First-principles data

SG4 predicts that cubic Ga7Pd in #225 has a calculated bandgap of 0.00 eV.
HSE12 predicts that trigonal Lu2Se3 in #164 has a calculated bandgap of 3.00 eV.
r2SCAN+rVV10+SOC gives hexagonal CdKP in #194 a calculated bandgap of 0.75 eV.
DFT-PBEsol predicts that monoclinic Cd4Mg2TeSSe4 in #12 (under biaxial strain of -0.75% in the (001) plane) has a calculated bandgap of 0.00 eV.
DFT-PBEsol gives icosahedral boron arsenide (B6As) a calculated bandgap of 2.62 eV. Experiment gives B6As (R-3m) a band gap of 3.47 eV (0 K, photoluminescence at 8-294 K).
DD-RSH-CAM gives monoclinic Au2AsPO8 in #5 (+3.6% [010] uniaxial strain) a calculated bandgap of 5.39 eV.
PBEsol+DMFT gives Nb2V2CN3 in Pm a calculated bandgap of 0.00 eV.
HSE12 gives monoclinic GaNaAs in #12 (3 GPa) a calculated bandgap of 1.07 eV.
WC gives orthorhombic SnS in #62 (+1.2% [001] uniaxial strain) a calculated bandgap of 0.57 eV. As measured, unstrained SnS (Pnma) has a band gap of 1.01 eV (powder, diffuse reflectance spectroscopy).
r2SCAN-L gives trigonal TiRb2Cl6 in #164 a calculated bandgap of 2.22 eV.
DFT (r2SCAN) predicts that InSn3C3N in Pm has a calculated bandgap of 0.73 eV.
DFT-PBEsol gives triclinic NbHfTa2C2 in #2 a calculated bandgap of 0.00 eV.
MVS predicts that orthorhombic Mg2SiO4 in #70 has a calculated bandgap of 5.29 eV. As measured, Mg2SiO4 (forsterite, Pnma) has a band gap of 7.8 eV.
optB88-vdW predicts that monoclinic Hg2Cd2SeS2Te in #6 (+2% [010] uniaxial strain) has a calculated bandgap of 0.00 eV.
hybrid DFT (HSE06) predicts that tetragonal NaLaOSe in #129 has a calculated bandgap of 3.72 eV.
RS-DDH gives monoclinic LaTe2 in #12 (+1.5% [100] uniaxial strain) a calculated bandgap of 0.90 eV.
HISS gives triclinic SbTeS2 in #1 a calculated bandgap of 1.06 eV.
HISS predicts that trigonal TiW2SiC4 in #156 (under biaxial strain of +2% in the (0001) plane) has a calculated bandgap of 0.00 eV.
DFT (LDA) gives tetragonal Sn3Ge2C in #119 (+2% [001] uniaxial strain, lateral dimensions fixed) a calculated bandgap of 0.00 eV.
hybrid DFT (HSE06) gives orthorhombic SiSO in #24 a calculated bandgap of 4.76 eV.
BEEF-vdW predicts that AgGa2AsSe2 in I-4m2 has a calculated bandgap of 0.00 eV.
PBEsol+DMFT predicts that Pd3Ag2AuO6 in P2/m has a calculated bandgap of 0.00 eV.
DFT-PBEsol predicts that rhombohedral In4ZnCdO8 in #160 has a calculated bandgap of 0.39 eV.
DFT (LDA) gives V4Mo in R-3m a calculated bandgap of 0.00 eV.